Calculated properties

MgAl2O4 spinel, -0.75% uniaxial strain along [111]; r²SCAN; cell volume per atom 9.4 A^3/atom [experiment: unstrained MgAl2O4 (Fd-3m): volume 9.87 Å³/atom (diffraction)]
Si2GeC3 [Cm], -0.8% biaxial strain in the (100) plane; r²SCAN; cell volume per atom 10.7 A^3/atom
MgYPd4SnPb [C2/m]; r²SCAN; cell volume per atom 18.6 A^3/atom
Cd3ZnHg2O6 [C2/m, monoclinic], C2/m order with 67% unlike pairs; GGA-PBEsol; cell volume per atom 14.2 A^3/atom
Cs2KVBr6 [Fm-3m], spins alternating (001) planes; GGA-PBEsol; cell volume per atom 34.8 A^3/atom
ordered MgGa0.5Al1.5O4 [R3m, rhombohedral], +1.2% biaxial strain in the (10-10) plane; GGA-PBEsol; cell volume per atom 9.8 A^3/atom
Ge3Se2S [Amm2, orthorhombic], +0.8% biaxial strain in the (001) plane; rev-vdW-DF2; cell volume per atom 23.4 A^3/atom
KClF6 [R-3m], +1.6% biaxial strain in the (11-20) plane; r²SCAN; cell volume per atom 15.2 A^3/atom
FeZn3O4 [Amm2, orthorhombic], spins parallel; r²SCAN; cell volume per atom 12.0 A^3/atom
In4SiO8 [C2/m, monoclinic], at 12 GPa; WC; cell volume per atom 11.6 A^3/atom
ZnSnS [Cmcm, orthorhombic], at 1 GPa; optB88-vdW; cell volume per atom 22.1 A^3/atom
eta-Mn3N2 [I4/mmm, tetragonal], no spin; r²SCAN; cell volume per atom 8.5 A^3/atom
YIrSi3 [I4mm, tetragonal]; vdW-DF3-opt1; cell volume per atom 17.1 A^3/atom
ordered In0.25Al0.375Ga0.375P0.75Sb0.25 [Cm, monoclinic]; GGA-PBEsol; cell volume per atom 23.6 A^3/atom
Rh2ZnPdBi8 [I4/mmm, tetragonal]; PET-OMat-S (machine-learned potential); cell volume per atom 26.7 A^3/atom
ZnSiAs2 [Pna2_1, orthorhombic]; PET-OMAD-S (machine-learned potential); cell volume per atom 21.4 A^3/atom